Calculated properties

We ran PET-OMat-S (machine-learned potential) on ReLaRb2N4 (space group I-4) (remark: doubtful: it relaxed to a cell whose proportions differ from the given one's by over 8%; without LO-TO splitting) and found that its highest zone-center phonon is 951 cm⁻¹.
We ran r2SCAN+D3(BJ) on Ga2As2Se3Te3 (space group P2/m) (on the lattice of Ga2Sb2Se3Te3) and found that its calculated band gap is 0.00 eV.
We ran DFT-HSE06 on Au4Mg3 (space group Immm) and found that its formation energy is -0.53 eV per atom.
When alpha-Zn3P2 (space group P42/nmc) (at 5 GPa) is calculated with DFT-PBEsol (remark: doubtful: the gap is so narrow that the bands may be inverted), the electron effective mass is 0.18 electron masses.
Measurements on C10H4Br2N4S4 (P21/c) find a = 11.234, b = 6.05, c = 11.38 Å (single crystal, 296 K, single-crystal X-ray diffraction, on the paper's own axes). We ran r2SCAN+D3(BJ) on C10H4Br2N4S4 (space group P2_1/c) (pressure: 2 GPa) and found that its lattice constant a is 10.88 Å, its lattice constant b is 6.118 Å, its lattice constant c is 10.29 Å, its density is 2.417 g/cm³, its mean distance to the nearest neighbour is 1.346 Å and its shortest distance from H to its first shell of neighbours is 1.077 Å.
We ran PBEsol+DMFT on AgPdBr6 (space group C2/m) (biaxially strained by +1.5% in the (001) plane, cell otherwise fixed) and found that its calculated band gap is 0.00 eV.
We ran DFT-PBEsol on CrAgLiO4 (space group I-4) and found that its volume is 14.3 Å³ per atom.
We ran DFT-r2SCAN on OsCs3O4 (space group I4/mmm) and found that its volume is 23.2 Å³ per atom.
When CuTmGe (space group P6_3mc) ([11-20] axis strained uniaxially by +1.2%) is calculated with DFT-HSE06, the magnetic moment is 0.67 μB per atom.
Experiment gives C14H8S2 (P21/c) a volume of 11.02 Å³/atom (123 K, diffraction). When C14H8S2 (space group P2_1/c) is calculated with HSE06+D3(BJ), the volume is 10.8 Å³ per atom.
When CrAs2Se6 (space group R3) (+1.6% (0001) biaxial strain) is calculated with rev-vdW-DF2, the magnetic moment is 0.22 μB per atom.
We ran PBEsol+SOC on Fe6Si (space group R-3m) (magnetic ordering: ferromagnetic) and found that its magnetic moment is 1.81 μB per atom.
We ran DFT-HSE06 on MoNiMn2O6 (space group R3) (remark: doubtful) and found that its magnetic moment is 0.80 μB per atom.
As measured, C9H4Cl3IO (P-1) at ambient pressure has a volume of 15.76 Å³/atom (296 K, diffraction). We ran r2SCAN+D3(BJ) on C9H4Cl3IO (space group P-1) (at 1.5 GPa) and found that its volume is 13.5 Å³ per atom.
When Co2MoTi3Si3 (space group Amm2) (+2% (001) biaxial strain) is calculated with DFT-HSE06, the volume is 13.7 Å³ per atom.
When LaAlAs2O6 (space group R-3) is calculated with DFT-PBEsol, the volume is 12.5 Å³ per atom.
When GaFeMnMo (space group P-43m) is calculated with DFT (LDA), the calculated band gap is 0.00 eV.
When Al3InAs2Sb2 (space group P3m1) is calculated with PET-MAD-S 1.6 (machine-learned potential), the formation energy is -0.34 eV per atom.
We ran DFT-PBEsol on NbTa4CrSi6 (space group P2/m) and found that its lowest optical phonon at the zone centre (negative if imaginary) is -102.7 cm⁻¹.
We ran DFT-PBEsol on CrZnO2 (space group R-3m) and found that its formation energy is -1.46 eV per atom.
We ran PET-MAD-S 1.6 (machine-learned potential) on Sn3Ge5Te8 (space group Cm) and found that its volume is 29.9 Å³ per atom.
When TiPtPb (space group F-43m) is calculated with DFT-PBEsol, the longitudinal speed of sound in a polycrystal is 4.032 km/s, the transverse speed of sound in a polycrystal is 1.950 km/s and the elastic Debye temperature is 238.7 K.
When MgSr2AsPO8 (space group R3m) is calculated with DFT-r2SCAN, the calculated smallest direct gap is 4.582 eV.
When BaH4O2Br2 (space group C2/m) is calculated with DD-RSH-CAM, the calculated band gap is 8.40 eV.